{"formula": "Zr₂AuZn", "sg": "Pmmm", "xc": "hybrid DFT (HSE06)", "lowest ω_opt(Γ) (< 0 if imaginary) [1/cm]": 95.99}
{"formula": "monoclinic Ag₂CO₃", "xc": "DFT-PBEsol", "atomic volume [Å³/atom]": 12, "lab value": "volume = 12.57 Å³/atom (diffraction)"}